First-principles data

According to SevenNet-l3i5 (machine-learned potential), Mg3In2O5F2 (I4/mmm) has a lowest ω$_{opt}$(Γ) (< 0 if imaginary) of -246.7 cm^-1. At the PET-OMat-S (machine-learned potential) level, SnO$_2$ (stannic oxide) (P3$_2$21, No. 154) shows a lowest ω$_{opt}$(Γ) (< 0 if imaginary) of 93.65 cm^-1. According to PBE, B2 ruthenium aluminide (Pm$\bar{3}$m, No. 221) (under uniaxial strain of +2% in the [111] direction) has a lowest ω$_{opt}$(Γ) (< 0 if imaginary) of 282.0 cm^-1. At the PBEsol level, wurtzite zinc telluride (P6$_3$mc, No. 186) shows a lowest ω$_{opt}$(Γ) (< 0 if imaginary) of 39.10 cm^-1. At the PBEsol level, KGaGeO$_4$ (P6$_3$, No. 173) (with the lattice vectors of KGaSiO$_4$) shows a lowest ω$_{opt}$(Γ) (< 0 if imaginary) of -101.3 cm^-1, an average high-frequency dielectric constant of 2.952, a long-wavelength index of refraction (isotropic average) of 1.718 and a n$_e$ − n$_o$ of -0.039. According to PET-OMat-S (machine-learned potential), Ti$_5$TaC$_4$ (P3m1, No. 156) has a lowest ω$_{opt}$(Γ) (< 0 if imaginary) of -51.17 cm^-1. At the PBEsol level, tetragonal BTO (2 GPa) shows a lowest ω$_{opt}$(Γ) (< 0 if imaginary) of -105.7 cm^-1. According to LDA, InGaPAs (R3m, No. 160) ((0001) plane strained biaxially by -0.75%) has a lowest ω$_{opt}$(Γ) (< 0 if imaginary) of 53.61 cm^-1. At the SevenNet-0 (machine-learned potential) level, Li$_2$CuAs (Fm$\bar{3}$m, No. 225) shows a lowest ω$_{opt}$(Γ) (< 0 if imaginary) of 30.43 cm^-1. According to r²SCAN, YScGaN$_3$ (P3m1, No. 156) has a lowest ω$_{opt}$(Γ) (< 0 if imaginary) of 64.35 cm^-1. At the PET-MAD-S 1.6 (machine-learned potential) level, CaHgH$_3$ (R3c, No. 161) shows a lowest ω$_{opt}$(Γ) (< 0 if imaginary) of -369.2 cm^-1. According to PET-OMat-S (machine-learned potential), Li4AuCuSb2 (R3m) (+1% biaxial strain in the (0001) plane) has a lowest ω$_{opt}$(Γ) (< 0 if imaginary) of 35.72 cm^-1. At the PBE level, Si$_5$C$_4$Ge (I$\bar{4}$, No. 82) (+1% biaxial strain in (001), no Poisson relaxation) shows a lowest ω$_{opt}$(Γ) (< 0 if imaginary) of 217.8 cm^-1. According to PET-OMat-S (machine-learned potential), SrLa$_2$FeO$_6$ (R$\bar{3}$, No. 148) has a lowest ω$_{opt}$(Γ) (< 0 if imaginary) of -51.57 cm^-1. According to PET-OMat-S (machine-learned potential), GdPtHgMg (F$\bar{4}$3m, No. 216) has a lowest ω$_{opt}$(Γ) (< 0 if imaginary) of 42.18 cm^-1. According to PBE, PbSb2O6-type strontium metaantimonate (P$\bar{3}$1m, No. 162) ((0001) plane strained biaxially by -1.5%) has a lowest ω$_{opt}$(Γ) (< 0 if imaginary) of 119.3 cm^-1 and an average high-frequency dielectric constant of 3.404. According to PET-OMat-S+D3(BJ) (machine-learned potential), GaAl6As7 (I-4m2) has a lowest ω$_{opt}$(Γ) (< 0 if imaginary) of 51.91 cm^-1. At the PBE level, GaBP$_2$ (P$\bar{4}$m2, No. 115) shows a lowest ω$_{opt}$(Γ) (< 0 if imaginary) of 167.9 cm^-1. At the PBE level, Co2CrSi (Fm-3m) shows a lowest ω$_{opt}$(Γ) (< 0 if imaginary) of 240.0 cm^-1. At the PET-OMat-S (machine-learned potential) level, ScInAl$_2$N$_4$ (P4/mmm, No. 123) shows a lowest ω$_{opt}$(Γ) (< 0 if imaginary) of -132.4 cm^-1. According to PBE, tetragonal STO ((001) plane strained biaxially by -2.4%) has a lowest ω$_{opt}$(Γ) (< 0 if imaginary) of -193.8 cm^-1, an average high-frequency dielectric constant of 6.312, a long-wavelength index of refraction (isotropic average) of 2.512 and a n$_e$ − n$_o$ of -0.028. As measured, unstrained SrTiO3 (Pm-3m) has a refractive index of 2.4028 (at 600 nm). As measured, unstrained SrTiO3 (cubic perovskite, Pm-3m) has an electronic permittivity of 5.1 (single crystal, ellipsometry). As measured, unstrained SrTiO3 (phase not stated) has a size of the birefringence of 0.001 (single crystal, 99% 18O-substituted, ferroelectric, approximate low-temperature maximum, zero field, rotating analyzer). At the MACE-MPA-0 (machine-learned potential) level, SnGeSi$_2$O$_8$ (Immm, No. 71) shows a lowest ω$_{opt}$(Γ) (< 0 if imaginary) of 138.4 cm^-1. At the PET-MAD-S 1.6 (machine-learned potential) level, rock-salt tin monophosphide (under uniaxial strain of +1.5% in the [001] direction) shows a lowest ω$_{opt}$(Γ) (< 0 if imaginary) of -84.71 cm^-1. According to LDA, NaLaTi2O6 (Pmm2) has a lowest ω$_{opt}$(Γ) (< 0 if imaginary) of 46.72 cm^-1.